Calculations on tetragonal ZrOS with r2SCAN yield a formation enthalpy of -2.77 eV per atom. With r2SCAN, we obtain for Cu5Ga3S7 in Cm a formation enthalpy of -0.58 eV per atom. Calculations on tetragonal Bi2 Cs1 Mg1 Pt5 in P4/mmm, No. 123 with r2SCAN+rVV10 yield a formation enthalpy of -0.48 eV per atom. With r2SCAN, we obtain for ZnAl in P4/nmm (no spin) a formation enthalpy of 0.02 eV per atom. Calculations on Ba2Lu4Rh11 in P-3m1 with PBE yield a formation enthalpy of -0.53 eV per atom. With r2SCAN+rVV10, we obtain for tetragonal H4 Hg2 Zr3 in I4/mmm, No. 139 a formation enthalpy of -0.48 eV per atom. With r2SCAN, we obtain for hexagonal I1 La2 Os2 in P6̄m2, No. 187 a formation enthalpy of -0.70 eV per atom. With r2SCAN, we obtain for trigonal B16 N16 Rb6 Te3 in P312, No. 149 a formation enthalpy of -1.30 eV per atom. Calculations on Ba3Sb2O3 in P63mc with r2SCAN yield a formation enthalpy of -2.09 eV per atom. Calculations on tetragonal Os2 P2 Tl1 in I4/mmm, No. 139 with r2SCAN+rVV10 yield a formation enthalpy of -0.08 eV per atom. With r2SCAN, we obtain for orthorhombic Ba₂Br₄·H₂O in Pmm2, No. 25 a formation enthalpy of -1.99 eV per atom. Calculations on trigonal Ni3 S4 in P3̄m1, No. 164 with PBE yield a formation enthalpy of -0.25 eV per atom. As measured, Ni3 S4 (Fd-3m) has a formation enthalpy of -301.1 kJ/mol (298.15 K, assessed value in thermochemical tables). Calculations on tetragonal Gd1 P2 Ru2 in I4/mmm, No. 139 with r2SCAN yield a formation enthalpy of -1.11 eV per atom. Calculations on cubic Ba1 Hg1 in Pm3̄m, No. 221 with PBE yield a formation enthalpy of -0.55 eV per atom. With r2SCAN, we obtain for URuAl in P-62m (no spin) a formation enthalpy of -0.33 eV per atom. With PBE, we obtain for stumpflite (PtSb) a formation enthalpy of -0.40 eV per atom. In the lab, it shows a formation enthalpy of -105 kJ/mol (298.15 K, direct synthesis calorimetry). Calculations on RhIr2Te5Se in Cm with r2SCAN yield a formation enthalpy of -0.37 eV per atom. With r2SCAN, we obtain for cubic Ca1 H6 Rb2 Zn1 in Fm3̄m, No. 225 a formation enthalpy of -0.27 eV per atom. With r2SCAN, we obtain for LaPaF8 in P422 a formation enthalpy of -4.23 eV per atom. With r2SCAN, we obtain for AlPa2GeTe2 in P-4m2 a formation enthalpy of -0.66 eV per atom. With r2SCAN+rVV10, we obtain for hexagonal Au1 Ra1 Sb1 in P6₃/mmc, No. 194 a formation enthalpy of -0.97 eV per atom. With PBEsol, we obtain for La2CuGaSi in Cmcm a formation enthalpy of -0.59 eV per atom. With r2SCAN, we obtain for LaTi3SnSb3 in Fmmm a formation enthalpy of -0.75 eV per atom. With r2SCAN, we obtain for D022-ScAl3 in I4/mmm (no spin) a formation enthalpy of -0.38 eV per atom. In the lab, ScAl3 (L12 ordered cubic, Pm-3m) shows a formation enthalpy of -174 kJ/mol (300 K). Calculations on thoreaulite (SnTa₂O₆) with r2SCAN yield a formation enthalpy of -2.74 eV per atom. Calculations on hexagonal Ag1 Cu1 O2 in P6₃/mmc, No. 194 (spin-unpolarized) with r2SCAN yield a formation enthalpy of -0.41 eV per atom. Calculations on AgSe in C2/m with r2SCAN+D4 yield a formation enthalpy of 0.00 eV per atom. With r2SCAN+rVV10, we obtain for TiNiSi-type LaPtSn in Pnma, No. 62 a formation enthalpy of -1.15 eV per atom. With r2SCAN, we obtain for 4H-SiC a formation enthalpy of -0.30 eV per atom. As measured, it has a formation enthalpy of -66.6 kJ/mol (4H). With r2SCAN+rVV10, we obtain for tetragonal Cl5 In1 K4 in I4/m, No. 87 a formation enthalpy of -2.01 eV per atom. Calculations on orthorhombic Ba3 Cu2 Ra1 Si2 in Pmmn, No. 59 (spin-unpolarized) with r2SCAN yield a formation enthalpy of -0.27 eV per atom. Calculations on trigonal O2 Si1 in P3₁21, No. 152 with r2SCAN+rVV10 yield a formation enthalpy of -3.06 eV per atom. Experimentally, O2 Si1 (P3121) has a formation enthalpy of -911.5 kJ/mol (low-temperature quartz, 298 K).